## V3GaN in Cmcm, orthorhombic, neutral vacancy on the vanadium sublattice (site 2 of 2), 30-atom supercell, elemental reference states
DFT-HSE06 results
remark: doubtful: it includes the strain energy of another functional's geometry
formation energy: 2.15 eV

## SnVPtS6 in Cm
MGGAC results
magnetic moment: 0.11 μB per atom

## Cu2SiS3, (010) film, ~11 Å thick, indexed on the ordered crystal's axes
WC results
theoretical band gap: 0.29 eV

## Pt2CuZn in R-3m
optB88-vdW results
remark: doubtful: it includes the strain energy of another functional's geometry
formation energy: -0.27 eV per atom

## 8H-SiC in P63mc, Mn substituting for Si (site 2 of 4), 12.5% Mn
DFT-PBEsol results
remark: doubtful: the moment doesn't fit the electron count, so bands are partly filled on this k-mesh
net spin moment of the cell: 1.765 μB
largest spin moment on one atom: 1.804 μB

## CoVS3 in P2_1/m, monoclinic
DFT (LDA) results
density of states within about 0.4 eV of the Fermi level: 0.576 states/eV per atom

## trirutile ZnTa2O6, chromium on the zinc site, 1-in-4 replacement
DFT-HSE06 results
theoretical widest gap near the Fermi level: 2.355 eV
theoretical gap between filled and empty levels: 0.066 eV
net spin moment of the cell: 4 μB
experiment: undoped ZnTa2O6 (Pbcn): band gap 4.36 eV

## rhombohedral CrCl3 in R-3, rhombohedral
r2SCAN+rVV10 results
largest spin moment on one atom: 2.955 μB
experiment: ordered moment 2.86 μB (for Cr, at 5.5 K, by neutron diffraction, on a single crystal)